First-principles data

With EAM (force field), we obtain for TaPd3 (Pmmn) (with the lattice vectors of TaNi3) a lowest zone-centre optic mode frequency (negative when imaginary) of 119.7 cm-1.

Calculations on MgAg2SnTe4 (I-4) (+2.4% uniaxial strain along [100]) with MACE-MPA-0 (machine-learned potential) yield a volume per atom of 34.8 A^3/atom.

With HSE06, we obtain for In3Y2SbTe6 (Cm) a CBM effective mass of 0.33 m_e.

Calculations on Zn2HgAsI3 (Pm) with HSE06 yield a lowest zone-centre optic mode frequency (negative when imaginary) of 24.22 cm-1.

With LDA, we obtain for ordered Hg0.5Zn0.5S0.5Te0.5 (I212121) (+1.5% strain along [001], no Poisson relaxation) a calculated smallest direct gap of 0.220 eV.

Calculations on Hf5Mg (P4/mmm) with LDA yield a calculated band-gap energy of 0.00 eV.

With r2SCAN+D3(BJ)-ATM, we obtain for ScAlPAs (R3m) a CBM effective mass of 1.65 m_e.

With SevenNet-l3i5 (machine-learned potential), we obtain for CaNi3B (P4mm) (on the lattice of CaPt3B) (remark: doubtful: a control may not isolate what it is meant to, or may not be quite as described) a lowest zone-centre optic mode frequency (negative when imaginary) of 49.24 cm-1.

With r2SCAN, we obtain for K4AuICl2 (P2/m) an avg. distance from K to its 6 NNs of 3.300 Å.

Calculations on rock-salt GaTe with BEEF-vdW yield a N(E) within ~0.2 eV of EF of 0.465 states/eV per atom and an average Fermi velocity of 9.924 10⁵ m/s.

Calculations on Pb3SnSe3Te (R3m) (biaxially strained by -1% in the (0001) plane) with r2SCAN+rVV10 yield a calculated band-gap energy of 0.31 eV.

With HSE06, we obtain for L21 MnCo2Al (biaxially strained by -0.8% in the (001) plane) (remark: doubtful) a lowest zone-centre optic mode frequency (negative when imaginary) of 176.6 cm-1.

Calculations on BaS2 (Immm) (biaxially strained by +2.4% in the (010) plane) with HSE06 (remark: without LO-TO splitting) yield an ω_max(Γ) of 506 cm-1. In the lab, BaS2 (C2/c) shows a highest zone-centre phonon of 474 cm⁻¹ (nanostructure, Raman).

Calculations on Ca2CuPtN (P4/mmm) with optB88-vdW yield a calculated band-gap energy of 0.00 eV.

With r2SCAN, we obtain for Ca2SnSe3 (P-3m1) a lowest zone-centre optic mode frequency (negative when imaginary) of 47.81 cm-1, an average κL at room temperature of 1.517 W/m-K, an in-plane (⊥ c) lattice thermal conductivity at room temperature of 1.564 W/m-K, a phonon thermal conductivity along the c-axis at room temperature of 1.423 W/m-K and a Tr(κL)/3 at room temperature with zero isotopic mass variance of 1.531 W/m-K.

Calculations on Na2Li4AcScP4 (C2/m) with r2SCAN (remark: doubtful) yield a CBM effective mass of 0.56 m_e.